We ran PET-OMat-S (machine-learned potential) on CoZnO2 in P3m1 (remark: not the ground state) and found that its bulk modulus B is 132 GPa.
When Pb4SSe3 in Pmmm is calculated with PET-OMAD-S (machine-learned potential), the bulk modulus B is 49 GPa.
When Janus SnSSe in P3m1 is calculated with PET-MAD-S 1.6+D3(BJ) (machine-learned potential), the bulk modulus B is 38 GPa.
We ran GFN1-xTB (tight binding) on tetragonal SnSi3 in P-4m2 and found that its bulk modulus B is 80 GPa.
We ran PET-OMat-S+D3(BJ) (machine-learned potential) on trigonal In4Se3S in P3m1 and found that its bulk modulus B is 28 GPa.
We ran GGA-PBE on rhombohedral Sn2SSe in R-3m (on the lattice of Ge2SSe) and found that its bulk modulus B is 111 GPa.
In experiments on unstrained SrTiO3 (Pm-3m), the bulk modulus is 176 GPa. We ran SevenNet-l3i5 (machine-learned potential) on cubic SrTiO3 in Pm-3m (on the lattice of SrMnO3) and found that its bulk modulus B is 214 GPa.
We ran MACE-MPA-0 (machine-learned potential) on tetragonal VHfCN in P4/mmm and found that its bulk modulus B is 244 GPa.
When B2 RuHf in Pm-3m is calculated with GGA-PBEsol, the bulk modulus B is 217 GPa.
Measurements on Na3P (P63/mmc) find a bulk modulus of 26.5 GPa (hexagonal Na3As-type, powder, 300 K, XRD pressure-volume data). When hexagonal Na3P in P6_3/mmc is calculated with DFT-LDA, the bulk modulus B is 30 GPa.
We ran PET-OMat-S (machine-learned potential) on TiGeC2 in P63mc and found that its bulk modulus B is 157 GPa.
When AlP (F-43m) is measured, the bulk modulus is 95 GPa. We ran WC on zinc blende AlP and found that its bulk modulus B is 87 GPa.